Simulation summary

compound & space group & system & expt. & theory & remark & result \\
\hline
Sc2FeBiO6 & #146 & - & - & DFT-PBE & doubtful & electron band mass 3.85 mₑ \\
CaHBr & #129 & (001) in-plane biaxial strain of +2% & unstrained CaHBr (P4/nmm): volume = 19.62 Å³/atom (diffraction) & SevenNet-l3i5+D3(BJ) (machine-learned potential) & - & V/N 19.3 A^3/atom \\